[r2SCAN] Ta4Be2C5 [P-3m1]: net magnetic moment = 0.00 μB/atom
[r2SCAN, with a core hole] delafossite copper scandium oxide [R-3m]: mean O 1s binding energy with a core hole = 529.66 eV, range of the O 1s binding energies over the sites = 0.00 eV
[r2SCAN+rVV10] Ir2Si3S3 [R-3]: net magnetic moment = 0.00 μB/atom
[r2SCAN] zinc silicate [I-42m]: theoretical least direct gap = 3.82 eV; vs observed: Zn2SiO4 (willemite, R-3): band gap = 5.4 eV
[r2SCAN] Ir2SiY5 [I4/mcm]: density = 7.41 g/cm³, energy above competing phases = 62 meV/atom, cohesive energy = 5.69 eV/atom, states at Fermi level = 0.88 per eV per atom
[HSE06+D3] gallium iodate [P63]: theoretical band gap = 4.96 eV; vs observed: band gap = 3.94 eV (powder, optical measurement)
[r2SCAN] AgP3 [I-42d]: bulk modulus = 83 GPa
[r2SCAN] Ac3Os [Fddd]: energy above competing phases = -3 meV/atom, states at Fermi level = 0.81 per eV per atom
[r2SCAN, from the Fermi surface] Sr2ZrNbO6 [P21/c]: mean plasma frequency = 2.42 eV
[harmonic phonons (r2SCAN, with PBEsol+U's Born charges)] Li2NiGeO4 [P2/c]: lowest optical phonon at Γ (negative if imaginary) by r2SCAN = 165 cm⁻¹, highest phonon at Γ without the LO shift by r2SCAN = 643 cm⁻¹, lowest phonon among the waves that double the cell (negative if imaginary) by r2SCAN = 79 cm⁻¹, most imaginary phonon (negative, or 0 if there is none) by r2SCAN = 0 cm⁻¹, top of the phonon spectrum by r2SCAN = 683 cm⁻¹, mean phonon frequency by r2SCAN = 383 cm⁻¹
[PBEsol] In8O8Pb(100) [Fm-3m]: surface energy = 0.45 J/m2
[HSE06+D3] As4H8O16Tc [P-1]: volume = 10.8 Å³/atom
[Boltzmann equation in PET-MAD, on a structure that the potential relaxed and DFT didn't] Ge2Te3 [R-3], temperature: 300: share of the lattice thermal conductivity that is tunnelling between modes at 300 K by the Boltzmann equation in a learned potential = 6.22 %, share of the heat-carrying phonons' scattering that is by four-phonon collisions at 300 K by the Boltzmann equation in a learned potential = 14.8 %, free path beyond which half of the heat is carried at 300 K by the Boltzmann equation in a learned potential = 17.4 nm, lattice thermal conductivity along a at 300 K by the Boltzmann equation in a learned potential = 1.29 W/(m K), lattice thermal conductivity along b at 300 K by the Boltzmann equation in a learned potential = 1.29 W/(m K), lattice thermal conductivity along c at 300 K by the Boltzmann equation in a learned potential = 0.30 W/(m K)
[r2SCAN] Ca4Si7Zn [Fmm2]: formation energy = -0.42 eV/atom
[r2SCAN] CaCo2Fe2(001) [I4/mmm]: surface energy = 1.26 J/m2
[r2SCAN] B32 LiZn: shear modulus = 30 GPa, Young's modulus = 75 GPa
[r2SCAN, quasi-harmonic to first order] CrO6V2Zr [R3]: mean linear thermal expansion at 300 K by r2SCAN = 5.0 10⁻⁶/K, mean linear thermal expansion from 300 to 1000 K by r2SCAN = 6.5 10⁻⁶/K, mean Grüneisen parameter at 300 K by r2SCAN = 1.03, thermal pressure coefficient at 300 K by r2SCAN = 3.02 MPa/K
[r2SCAN] LiCd [P-6m2]: net magnetic moment = 0.00 μB/atom
[PBEsol] MoN11Sc10 [C2/m]: volume = 10.9 Å³/atom
[r2SCAN] Sc5HfTi2N8 [C2/m]: width of the clear window above the lowest plasmon = 0.00 eV, width of the hyperbolic range of photon energy = 0.00 eV, chroma C* = 19, lightness L* = 42, redness a* = 0.00, yellowness b* = -19
[r2SCAN+rVV10] Al2MgSc [P3m1]: density = 2.70 g/cm³, energy above competing phases = 121 meV/atom, cohesive energy = 3.66 eV/atom, states at Fermi level = 0.58 per eV per atom
[r2SCAN0] Rb2HfO3 [P21]: volume = 21.5 Å³/atom
[r2SCAN, for the best-conducting or the mean polarisation] AlK4NaP2 [Ibam]: photon energy at which transitions between bands give an ε2 of 1 for the best-conducting or the mean polarisation = 1.56 eV, energy of the lowest plasmon for the best-conducting or the mean polarisation = 1.29 eV
[r2SCAN+rVV10] SiAs [C2/m], no spin: bulk modulus = 33 GPa
[PBEsol] Al3CuDy [I4mm] (remark: 4f moments left out): net magnetic moment = 0.00 μB/atom
[HSE06, on the structure from r2SCANh, of the electrons alone, at long wavelengths] rhombohedral lanthanum aluminate: refractive index in HSE06 = 2.045, birefringence in HSE06 = 0.010; vs observed: refractive index = 2 (single crystal, at 611 nm)
[r2SCAN] chalcopyrite magnesium silicon arsenide, temperature: 300: lattice thermal conductivity in its best direction at 300 K by the Boltzmann equation in r2SCAN = 21.49 W/(m K), mean lattice thermal conductivity with one isotope of each element at 300 K by the Boltzmann equation in r2SCAN = 21.47 W/(m K), share of the heat-carrying phonons' scattering that is by four-phonon collisions at 300 K by the Boltzmann equation in r2SCAN = 10.1 %, free path beyond which half of the heat is carried at 300 K by the Boltzmann equation in r2SCAN = 232.3 nm, lattice thermal conductivity along a at 300 K by the Boltzmann equation in r2SCAN = 21.10 W/(m K), lattice thermal conductivity along b at 300 K by the Boltzmann equation in r2SCAN = 21.10 W/(m K)
[r2SCAN, harmonic] HfLi2MgN8Y2Zr3 [P3m1]: lowest optical phonon at Γ (negative if imaginary) by r2SCAN = 53 cm⁻¹, highest phonon at Γ without the LO shift by r2SCAN = 652 cm⁻¹, lowest phonon among the waves that double the cell (negative if imaginary) by r2SCAN = 31 cm⁻¹, most imaginary phonon (negative, or 0 if there is none) by r2SCAN = 0 cm⁻¹, top of the phonon spectrum by r2SCAN = 652 cm⁻¹, mean phonon frequency by r2SCAN = 359 cm⁻¹
[r2SCAN+rVV10] half-Heusler CuMgSb: formation energy = -0.33 eV/atom
[isotropic Eliashberg theory in r2SCAN] strontium disilicide [P-3m1], spin-orbit: if heavy: superconducting temperature by isotropic Eliashberg theory = 0.0 K; vs observed: SrSi2 (I41/amd): superconducting temperature = 3.1 K
[r2SCAN+rVV10] Ba3SiTe5 [Pnma]: formation energy = -1.46 eV/atom
[r2SCAN+U] β-manganese dioxide: net magnetic moment = 0.00 μB/atom